Computed values

Zr2PbGeS6Se2 [Cm], at 3 GPa
functional: HSE06+D3(BJ)
computed minimum direct band gap: 1.183 eV

SrTiO3 [R-3], +1.5% biaxial strain in the (10-10) plane
functional: TASK
computed minimum direct band gap: 4.573 eV
experiment: unstrained SrTiO3 (perovskite, Pm-3m): smallest direct gap = 3.75 eV (ellipsometry)

tetragonal K₅CuO₂Te [P4/mmm, #123]
functional: mTASK
computed minimum direct band gap: 3.484 eV

AlGa2PAs2 [I-4m2], +3% uniaxial strain along [100], other dimensions held
functional: DFT-r2SCAN
computed minimum direct band gap: 1.484 eV

monoclinic Ca₃Al₂As₄ [C2/c, #15], under biaxial strain of -1.2% in the (010) plane
functional: GLLB-SC
computed minimum direct band gap: 2.200 eV

trigonal AgScS₂ [P3m1, #156], cell parameters taken from AgAlS₂
functional: DFT-PBEsol
computed minimum direct band gap: 1.017 eV

tetragonal Na₂SCl₄IBr [I4, #79]
functional: DFT-HSE06
computed minimum direct band gap: 2.781 eV

orthorhombic TiSnS₂Se₂ [Imm2, #44], cell parameters taken from ZrSnS₂Se₂
functional: DFT-HSE06
computed minimum direct band gap: 0.663 eV

rhombohedral Cd₂Ga₂O₅ [R3m, #160]
functional: DSH
computed minimum direct band gap: 2.080 eV

trigonal RbHgAlF₆ [P312, #149], cell parameters taken from RbHgGaF₆
functional: DFT-HSE06
computed minimum direct band gap: 5.192 eV

tetragonal Ca₄AsBiO [I4mm, #107], cell parameters taken from Ca₄AsSbO
functional: M05-2X
computed minimum direct band gap: 4.628 eV

orthorhombic As₂S₃ [Pnma, #62]
functional: HSE06+D3(BJ)
computed minimum direct band gap: 1.923 eV
experiment: As2S3 (phase not stated): smallest direct gap = 2.9 eV (single crystal, 10 K, strong direct-transition edge, optical absorption)